First-principles data

* rhombohedral TiBiAl$_2$O$_6$ (R3, no. 146): PBEsol max. atomic spin moment m$_s$ 0.804 Bohr magnetons
* cubic potassium hexabromostannate, -1.6% biaxial strain in the (001) plane: PBE0@PBE theoretical E$_g$^dir 2.864 eV
* TaSi4C3Ge2 (R3m): GFN1-xTB (tight binding) volume per atom 14.2 A^3/atom
* rhombohedral BAlSb$_2$ (R3m, no. 160): PBE+D3(BJ) volume per atom 23.4 A^3/atom
* MoAg (Cmmm), -1.5% uniaxial strain along [100]: AM05 volume per atom 15.8 A^3/atom
* RhCo (P4/mmm): PBE net magnetic moment μ 0.82 Bohr magnetons per atom
* monoclinic AlIn$_2$Ga$_3$N$_6$ (Cm, no. 8), +0.5% uniaxial strain along [100]: LDA harmonic mean of the directional hole effective masses 0.384 m₀, E(ε) − E(0) 0.227 meV atom⁻¹, uniaxial stress (+ tensile, − compressive) 1.181 GPa
* trigonal MgCdPI (P3m1, no. 156): PBEsol+D3(BJ) m$_e$* 0.09 m₀
* orthorhombic RuPd$_2$Ni$_3$Si$_3$ (Amm2, no. 38): PBEsol volume per atom 12.2 A^3/atom
* hexagonal ScAl$_2$N$_3$ (P6$_3$mc, no. 186): MACE-MPA-0 (machine-learned potential) volume per atom 11.9 A^3/atom
* rhombohedral Ag$_2$Cu$_3$NiSn$_2$ (R3m, no. 160), at 3 GPa: PBE volume per atom 15.7 A^3/atom
* cinnabar-type cadmium telluride, -0.75% biaxial strain in the (0001) plane: PBE (remark: doubtful: the gap is so narrow that the bands may be crossed or inverted) theoretical E$_g$^dir 0.211 eV; vs expt.: unstrained CdTe (F-43m): band gap = 1.5 eV (bulk)
* gamma-gallium selenide: PBE+D3(BJ) lowest optical-branch frequency at the BZ center (negative for an imaginary mode) 53.59 1/cm
* γ-P3N5 (Imm2): LDA a-axis lattice constant 2.610 angstrom, length of lattice vector b 12.80 angstrom, lattice parameter c 4.357 angstrom, mass per unit volume 3.717 g/cc, average nearest-neighbor distance ⟨d$_{NN}$⟩ 1.659 angstrom, smallest first-neighbour distance of nitrogen 1.575 angstrom; vs expt.: a = 2.617 Å (powder, synchrotron XRD, on the paper's own axes), density = 3.65 g/cm³ (γ)
* hexagonal Gd$_2$Au$_2$GaP (P$\bar{6}$m2, no. 187), at 4 GPa: PBEsol total DOS at the Fermi energy 0.591 states/eV per atom, near-E$_F$ spin polarization 18.69 %, max. atomic spin moment m$_s$ 6.967 Bohr magnetons
* MoSSe, 2D slab, -1% biaxial strain in its plane: r2SCAN average nearest-neighbor distance ⟨d$_{NN}$⟩ 2.438 angstrom, vertical distance between the top and bottom atoms 3.371 angstrom, smallest first-neighbour distance of selenium 2.520 angstrom, longest Se–neighbour distance in the first coordination sphere 2.527 angstrom
* WMoO6 (Amm2), +3% uniaxial strain along [010]: PBE (remark: doubtful) static dielectric constant κ 38.7
* alpha-quartz silica (P3$_2$21, no. 154), +2% uniaxial strain along [11-20]: PBEsol E(ε) − E(0) 0.759 meV atom⁻¹, uniaxial stress (+ tensile, − compressive) 1.340 GPa
* rhombohedral Fe$_3$Co$_3$Si$_2$ (R3m, no. 160), -3% biaxial strain in the (0001) plane: PET-OMat-S (machine-learned potential) E(ε) − E(0) 27.66 meV atom⁻¹, mean in-plane stress (negative in compression) -13.84 GPa
* Fe4N (Pm-3m): PBEsol formation energy -0.10 eV atom⁻¹; vs expt.: formation enthalpy = -11.1 kJ/mol (γ', 298 K)
* rhombohedral HfSiC$_2$ (R3m, no. 160), at 3 GPa: HSE06@PBE theoretical E$_g$^dir 2.107 eV
* HfSnS4, sheet: PBE ionization potential (IP) 6.61 eV
* orthorhombic Sc$_2$AlInN$_4$ (Pmmm, no. 47): PET-OMat-S (machine-learned potential) volume per atom 11.2 A^3/atom
* marcasite-type iron diselenide (Pnnm, no. 58), -1.2% uniaxial strain along [010]: LDA (remark: doubtful) theoretical band gap 0.34 eV; vs expt.: unstrained FeSe2 (Pnnm): band gap = 0.9 eV
* rhombohedral ScGaO$_3$ (R32, no. 155), on the lattice of InGaO3: PBEsol theoretical E$_g$^dir 3.324 eV
* ZrGeH2 (Pmm2): PET-OMat-S (machine-learned potential) (remark: doubtful: it relaxed to a cell whose proportions differ from the given one's by over 8%) volume per atom 12.2 A^3/atom
* TaGeC2 (P63mc), on the lattice of TaSiC2: PBE (remark: doubtful) electronic DOS in a window of about ±0.2 eV centered on the Fermi energy 0.325 states/eV per atom
* HgBi2 (P6/mmm): PBE bulk modulus B$_0$ 42 GPa
* Au2NdSn2 (I4/mmm): rSCAN net magnetic moment μ 0.70 Bohr magnetons per atom
* Bi2ScAlO6 (P4/mmm): PBEsol m$_e$* 0.16 m₀
* tetragonal CrMoO$_6$ (P4/mmm, no. 123), at 5 GPa: PBEsol net magnetic moment μ 0.03 Bohr magnetons per atom
* Li2RbSb (Fm-3m): PBE+D4 harmonic mean of the directional hole effective masses 0.222 m₀, G$_{VRH}$ 5.81 GPa, Young's modulus E in the Hill approximation 16.16 GPa, elastic constant C$_{11}$ 59.75 GPa, elastic constant C$_{12}$ 6.89 GPa